DFT results

| Compound | Symmetry | Case | Theory | Remark | Result | observed |
|---|---|---|---|---|---|---|
| monoclinic Pb₂Ge₂Se₃Te | Pm | - | DFT (LDA) | doubtful: the gap is so narrow that the bands may be inverted | hole effective mass mh* harmonically averaged over directions 0.263 mₑ | - |
| monoclinic SrC₂N₂Te₂ | C2/c | - | HSE06@PBE | - | calculated minimum direct band gap 3.299 eV | - |
| monoclinic GeSi₃O₈ | C2/m | - | PET-OMat-S (machine-learned potential) | - | volume 8 Å3/atom | - |
| hexagonal AuPdIn | P6₃/mmc | - | DFT-PBE | - | average DOS within approximately ±0.2 eV of the Fermi level 0.324 states/eV per atom | - |
| monoclinic SnGe₃O₈ | C2/m | using the SnSi₃O₈ cell parameters | DFT-PBE | - | calculated minimum direct band gap 2.885 eV | - |
| trigonal Mg₄GeSiO₈ | P3m1 | using the Mg₄SnSiO₈ cell parameters | DFT (r2SCAN) | - | average distance from each atom to its closest neighbor 1.825 Å; ⟨dNN⟩ (Ge site, 4-fold coordination) 1.782 Å | - |
| trigonal ScGe₂SbSe₅ | P3m1 | - | GLLB-SC | - | calculated minimum direct band gap 1.079 eV | - |
| orthorhombic Ru₃Ir | Pmm2 | - | PET-OMat-S (machine-learned potential) | - | volume 14 Å3/atom | - |
| RbLiH2 | P4/mmm | - | PBE+SOC | - | me* 0.56 mₑ | - |
| hexagonal tin(IV) selenide (SnSe₂) | P6₃mc | using the SnS₂ cell parameters | r2SCAN+D3(BJ) | - | calculated bandgap energy 0.4 eV | unstrained SnSe2 (1T layered hexagonal (trigonal), P-3m1): band gap 1.0 eV (optical absorption) |
| monoclinic stannic oxide (SnO₂) | C2 | biaxially strained by +2% in the (001) plane | PET-OMAD-S (machine-learned potential) | - | energy relative to the unstrained structure 1.927 meV atom⁻¹; direction-averaged in-plane stress σip (positive for tension) 0.593 GPa | - |
| monoclinic AgCuSnSe₃ | Cm | [100] axis strained uniaxially by +1.5% | DFT-PBEsol | - | energy relative to the unstrained structure 1.027 meV atom⁻¹; axial stress under uniaxial loading (tensile positive) 0.941 GPa | - |
| In8Te4Se3S | - | sheet | DFT-PBEsol | - | calculated bandgap energy 1.0 eV | - |
| cubic aluminum nitride (AlN) | F4̄3m | pressure: 3 GPa | PBEsol0 | - | calculated minimum direct band gap 6.695 eV | AlN (F-43m): smallest direct gap 5.93 eV (film, spectroscopic ellipsometry) |
| tetragonal BaSrNb₂O₆ | P4/mmm | - | DFT-PBEsol | - | ρ_calc 6.345 g/cm3; average distance from each atom to its closest neighbor 2.189 Å; lattice parameter a 5.728 Å; lattice constant c 4.041 Å; ⟨dNN⟩ (Nb site, 6-fold coordination) 2.024 Å | - |
| HfNI | - | sheet, -2% biaxial strain in its plane | DFT-PBEsol | without LO-TO splitting | highest Γ-point phonon frequency 625 cm^-1 | - |
| Ca5OSe4 | I4/mmm | at 8 GPa | DFT (r2SCAN) | - | calculated minimum direct band gap 1.911 eV | - |
| kyanite (Al2SiO5) | P-1 | - | PET-OMat-S+D3(BJ) (machine-learned potential) | - | volume 9 Å3/atom | volume 9.17 Å³/atom (diffraction) |
| caesium selenide (Cs₂Se) | - | sheet | DFT (r2SCAN) | - | mean 2D Young's modulus 7.97 N/m | - |
| orthorhombic Cd₂ZnS₂Se | Imm2 | - | DFT-PBE | - | lattice parameter a 4.112 Å; unit-cell parameter b 4.146 Å; lattice constant c 17.73 Å; ρ_calc 4.762 g/cm3; average distance from each atom to its closest neighbor 2.498 Å; shortest Se nearest-neighbour distance 2.490 Å | - |
| monoclinic Pd₄GeSi₃ | Pm | - | MACE-MPA-0 (machine-learned potential) | - | volume 15 Å3/atom | - |
| PbSnO3 | I4/m | - | DFT-PBEsol | - | volume 17 Å3/atom | PbSnO3 (Fd-3m): volume 15.39 Å³/atom (diffraction) |
| orthorhombic WSeO₆ | Pmma | using the WMoO₆ cell parameters | DFT-PBE | - | average distance from each atom to its closest neighbor 1.805 Å; ⟨dNN⟩ (Se site, 5-fold coordination) 1.854 Å | - |
| platinum diselenide (PtSe₂) | - | sheet | DFT-PBEsol | without LO-TO splitting | highest Γ-point phonon frequency 231 cm^-1 | - |
| rhombohedral Co₂PdNi₄ | R3̄m | biaxially strained by +2.4% in the (0001) plane | EAM (force field) | - | energy relative to the unstrained structure 12.37 meV atom⁻¹; direction-averaged in-plane stress σip (positive for tension) 6.527 GPa | - |
| HfZr | R-3m | - | DFT-PBEsol | - | ρ_calc 10.26 g/cm3; average distance from each atom to its closest neighbor 3.136 Å; lattice parameter a 3.136 Å; lattice constant c 15.38 Å; shortest Zr nearest-neighbor distance 3.136 Å | - |
| TaC | R3m | - | MS2 | - | calculated bandgap energy 0.0 eV | - |
| rhombohedral CoNi₂TeO₆ | R3 | - | MACE-MPA-0 (machine-learned potential) | - | lowest Γ-point phonon frequency excluding acoustic modes (imaginary reported as negative) 119.9 cm^-1 | - |
| rocksalt zirconium monosulfide | Fm3̄m | - | DFT-PBEsol | - | volume 17 Å3/atom | ZrS (P4/nmm): volume 19.88 Å³/atom (diffraction) |
| PdNiSi2 | Pmn21 | +1% uniaxial strain along [001], other dimensions held | MACE-MPA-0 (machine-learned potential) | - | energy relative to the unstrained structure 1.014 meV atom⁻¹; axial stress under uniaxial loading (tensile positive) 2.382 GPa | - |
| hexagonal AlB₅N₆ | P6̄2m | [11̄00] axis strained uniaxially by -1.5% | r2SCAN+D4 | - | calculated bandgap energy 4.4 eV | - |
| zincblende cadmium telluride | - | [111] axis strained uniaxially by -1.5% | PET-MAD-S 1.6 (machine-learned potential) | - | volume 35 Å3/atom | unstrained CdTe (F-43m): volume 34.01 Å³/atom (diffraction) |